DFT results

1. wurtzite manganese mononitride: r2SCAN energy of formation -0.41 eV/atom
2. MgTa2O6 [Pbcn]: r2SCAN+rVV10 calculated least direct gap 3.78 eV; vs measured: MgTa2O6 (P42/mnm): band gap 4.28 eV (absorption edge in optical transmission)